Calculated properties

According to r2SCAN0, K2CaBeF6 [Fm-3m] has a theoretical band gap of 10.9 eV. In experiments on BaCu2SnS4 (trigonal, P31), the density is 4.616 g/cm³ (single crystal, calculated from X-ray cell). At the DFT-r2SCAN level, BaCu2SnS4 [P3121, #152] shows a density of 4.58 g cm⁻³, an energy relative to competing phases of -14 meV/atom and an atomisation energy per atom of 4.08 eV/atom. At the DFT-r2SCAN level, LiSbO3 [R3c, #161] shows a heat of formation of -1.8 eV/atom. According to r2SCAN+D4, GeClF3 [Cmc21, #36] has an atomic volume of 19 Å3/atom. At the r2SCAN+U level, LiCrGeO4 [P-4m2, #115] shows a heat of formation of -2.2 eV/atom. According to DFT-r2SCAN, Li2Fe11Pd3N4 [C2/m] has an atomic volume of 11 Å3/atom. In the lab, LaCoO3 (R-3c) shows a band gap of 0.3 eV (at an unstated temperature, by optical conductivity). According to r2SCANh, LaCoO3 [R-3c, #167] has a theoretical band gap of 1.9 eV. According to DFT-r2SCAN, CsAgF4 [C2/m] has an atomic volume of 22 Å3/atom. At the DFT-HSE06 level, MgAl3TiN5 [R3m] shows an atomic volume of 10 Å3/atom. At the DFT-r2SCAN level, ordered BaCd0.5Zn0.5OS [I-4m2, #119] shows an atomic volume of 21 Å3/atom. At the r2SCAN+rVV10 level, NaAsSe2 [Cc, #9] shows a density of 4.12 g cm⁻³, an energy relative to competing phases of -34 meV/atom and an atomisation energy per atom of 3.04 eV/atom. Experiment gives RbBiSiS4 (monoclinic) a density of 4.015 g/cm³ (153 K, X-ray density). According to r2SCAN+rVV10, RbBiSiS4 [P21/c, #14] has a density of 4.08 g cm⁻³, an energy relative to competing phases of -24 meV/atom and an atomisation energy per atom of 3.87 eV/atom. At the r2SCAN+U level, Li2FeO3 [Fddd, #70] shows a maximum local moment m_max of 3.24 μB, a spontaneous magnetization of 0.00 T and an E(lowest non-FM order) − E(FM) of -52 meV per magnetic atom. At the DFT-r2SCAN level, LiLuO2 [C2/c, #15] shows a heat of formation of -3.1 eV/atom. At the DFT-r2SCAN level, Mn3O(CN2)2 [P-3m1, #164] shows an atomic volume of 11 Å3/atom. At the DFT-r2SCAN level, LuOCl [P4/nmm, #129] shows a theoretical smallest direct gap of 5.15 eV. At the DFT-r2SCAN level, Li2CaMgF6 [P21] shows a density of 2.89 g cm⁻³, an energy relative to competing phases of 44 meV/atom and an atomisation energy per atom of 4.87 eV/atom. According to DFT-r2SCAN, Ni5Pd6S2 [I-4m2] has an atomic volume of 14 Å3/atom. Experiment gives Fe2O3 (R-3c) a density of 5.25 g/cm³ (288 to 293 K) and a cohesive energy of 4.98 eV per atom. At the DFT-PBE level, alpha-Fe2O3 [R-3c] shows a density of 5.28 g cm⁻³, an energy relative to competing phases of -22 meV/atom and an atomisation energy per atom of 5.12 eV/atom. According to r2SCAN+U, Fe2OCl4 [C2/m, #12] has a heat of formation of -1.1 eV/atom. According to AFQMC on cohesion (against r2SCAN), Cs2As3 [Fmmm, #69] has a ΔE_coh (AFQMC − DFT) of 0.01 eV/atom. According to r2SCAN+U, Mn2TiO5 [Cmcm, #63] has a density of 4.30 g cm⁻³ and an energy relative to competing phases of 57 meV/atom. As measured, CoO (NaCl type, Fm-3m) has an ordered moment of 3.8 μB (for Co, extrapolated to 0 K). According to r2SCAN+U, CoO [R-3m, #166] (remark: the magnetic order is undecided) has a maximum local moment m_max of 2.44 μB, a spontaneous magnetization of 1.30 T, an unsigned degree of spin polarisation at EF of 70 % and an E(lowest non-FM order) − E(FM) of -10 meV per magnetic atom. When ThGa2 (I41/amd) is measured, the formation enthalpy is -165.3 kJ/mol, or -0.5711 eV/atom (298.15 K, high-temperature gallium solution calorimetry). According to DFT-r2SCAN, ThGa2 [I41/amd] has a heat of formation of -0.7 eV/atom.